Calculated properties

Crystal  Space group  expt.  Functional  Result
Pd3Co  P6_3/mmc  Pd3Co (alloy, Fm-3m): ordered moment 2 μB (for Co, neutron diffuse scattering)  LDA  average DOS within approximately ±0.2 eV of the Fermi level 1.433 states/eV per atom; spin polarization around the Fermi energy -72.20 %; largest single-site spin moment (m_max) 2.104 μB
Ag2CuPbSe4  I-4  -  optB88-vdW  average DOS within approximately ±0.2 eV of the Fermi level 0.570 states/eV per atom